formula; space group; case; functional; atomic volume [Å³ per atom]; lab value
Ge₃Si₂C; P3m1; +0.8% equibiaxial strain in (112̄0); DFT (PBEsol); 18.3; -
AuPd₂Sc; P4/mmm; -; BEEF-vdW; 17.0; -
TaSiTe; P4/nmm; -; r2SCAN+D3(BJ); 20.8; -
TlZnAsSe; R3m; -; HSE06 hybrid DFT; 27.0; -
Cd₅Mg₂S₇; R3m; -; DFT (PBEsol); 24.1; -
IrTi; Cmmm; -; TPSS; 14.8; IrTi (P4/mmm): volume 15.21 Å³/atom (diffraction)
AgPtMg₂; Fm3̄m; -; BEEF-vdW; 17.4; -
Heusler GaRu₂Nb; Fm3̄m; -; SevenNet-l3i5 (machine-learned potential); 15.0; -
AlZn₂CuY₄; R3̄m; -; r2SCAN+D3(BJ); 22.0; -
Cu₃MgB; P6₃/mmc; -; DFT (PBEsol); 11.7; -
Ti₂ZrO; Cmmm; -; HSE06 hybrid DFT; 14.6; -
Bi₂Pd₈PtNi; C2/m; -; MACE-MPA-0 (machine-learned potential); 16.5; -
TaTiSi₄; F222; -; r2SCAN meta-GGA; 14.2; -
LiZrIn6; P4/mmm; -; r2SCAN meta-GGA; 22.4; -
monoclinic hafnia; -; ε_[100] = -2.4%, uniaxial; PET-MAD-S 1.6 (machine-learned potential); 11.4; unstrained HfO2 (P21/c): volume 11.53 Å³/atom (diffraction)
BiCuSr; I4₁md; -; HISS; 28.3; -